Simulation summary

TiPb2O4 (space group I4/mmm), external pressure of 12 GPa by TM => calculated band gap 1.20 eV
GaPt6Sc (space group P4/mmm) by WC => density of states within about 0.2 eV of the Fermi level 0.654 states/eV per atom
Sc2BiSbTe6 (space group Cm) by r2SCAN+D3(BJ) => hole mass (harmonic mean over directions) 0.535 m_e
Al5Ti4Rh (space group P4/mmm) by DFT (PBEsol) (remark: without LO-TO splitting) => highest zone-center phonon 360 cm⁻¹
CaSrN4 (space group C2), external pressure of 4 GPa by r2SCAN+rVV10 => density of states within about 0.2 eV of the Fermi level 0.408 states/eV per atom
CdAg2SiO4 (space group I-4) by MACE-MPA-0 (machine-learned potential) => shear modulus (Hill average) 11.81 GPa, Young's modulus (Hill average) 33.93 GPa, elastic constant C11 139.4 GPa, elastic constant C12 87.15 GPa, elastic constant C13 68.56 GPa, elastic constant C33 100.1 GPa
NbC (space group P63/mmc) by MEAM (force field) => shear modulus (Hill average) 147.7 GPa, Young's modulus (Hill average) 386.2 GPa, energy relative to the rocksalt structure 71.77 meV/atom, Poisson's ratio (Hill average) 0.308, longitudinal speed of sound in a polycrystal 8.530 km/s, transverse speed of sound in a polycrystal 4.495 km/s; vs measured: NbC (Fm-3m): shear modulus = 198 GPa (room-temperature experiment of Brown et al. 1966), Young's modulus = 580 GPa; NbC (cubic, Fm-3m): Poisson's ratio = 0.22 (293 K)
Pt2NbLi (space group P4/mmm), biaxially strained by +2% in the (001) plane by BEEF-vdW => density of states within about 0.2 eV of the Fermi level 0.660 states/eV per atom, mean Fermi velocity 4.890 10⁵ m/s, energy relative to the unstrained cell 6.902 meV/atom, mean in-plane stress, positive in tension 2.952 GPa
Zn6TiY5 (space group Immm) by DFT (r2SCAN) => volume 21.2 Å³ per atom
orthorhombic PbCsBr3 by DFT (PBEsol) => volume 36.7 Å³ per atom; vs measured: volume = 39.83 Å³/atom (diffraction)
PtAu5 (space group P-62m) by r2SCAN-L => volume 17.7 Å³ per atom
Al3Cu2NiZrSc2 (space group Amm2), biaxially strained by +0.75% in the (100) plane by DFT (r2SCAN) => volume 16.3 Å³ per atom
Cs2ReF6 (space group P-3m1), -0.75% biaxial strain in the (0001) plane by hybrid DFT (HSE06) => calculated band gap 4.23 eV
GaInSSe (space group R3m), biaxially strained by +1.6% in the (0001) plane by CHGNet 0.3.0+D3(BJ) (machine-learned potential) => energy relative to the unstrained cell 2.029 meV/atom, mean in-plane stress, positive in tension 0.884 GPa
Al2Cu3Mn (space group P4/mmm) by PBEsol+SOC (remark: not the ground state) => density of states within about 0.2 eV of the Fermi level 0.392 states/eV per atom, largest spin moment on one atom 3.460 μB, largest orbital moment on one atom, in size 0.005 μB
Ge3Si3C2 (space group Pm), +1.5% biaxial strain in the (001) plane by DFT (r2SCAN) => volume 16.5 Å³ per atom
W5Sb4 (space group I4/m) by DFT (PBEsol) => density of states within about 0.2 eV of the Fermi level 0.578 states/eV per atom
Pd7Al (space group P-1) by DFT (PBEsol) => formation energy -0.34 eV per atom
hexagonal Mn5Ge3, biaxially strained by +1.2% in the (0001) plane by DFT (r2SCAN) => density of states within about 0.4 eV of the Fermi level 0.415 states/eV per atom, spin polarisation near the Fermi level -20.81 %, largest spin moment on one atom 3.406 μB; vs measured: unstrained Mn5Ge3 (hexagonal D8_8 Mn5Si3-type, P63/mcm): ordered moment = 2.6 μB (for Mn, magnetometry)
W2Ta5 (space group C2/m), biaxially strained by -0.5% in the (001) plane by SG4 => calculated band gap 0.00 eV
Sc3SiCP2N (space group Pm) by MACE-MPA-0 (machine-learned potential) => lowest optical phonon at the zone centre (negative if imaginary) 101.0 cm⁻¹
GaInB2As4 (space group Cm), external pressure of 10 GPa by DFT (r2SCAN) => calculated band gap 0.29 eV
Mg2Al3GaTe8 (space group C2) by DFT (PBEsol) => formation energy -0.50 eV per atom
C4Si (space group R3m), +2.4% [0001] uniaxial strain, lateral dimensions fixed by hybrid DFT (HSE06) => calculated smallest direct gap 4.180 eV